Benchmark for Ti9O17 (P-1)

Volume: expt.: 10.45 Å³/atom (diffraction); 10.53 Å³/atom (diffraction) | calculated: GFN1-xTB (tight binding) 9.368 Å³/atom; PBEsol 10.39 Å³/atom; PET-OMat-S (machine-learned potential) 10.8 Å³/atom; r2SCAN+D3(BJ)-ATM 10.42 Å³/atom; r2SCAN 10.51 Å³/atom; r2SCAN+U 10.61 Å³/atom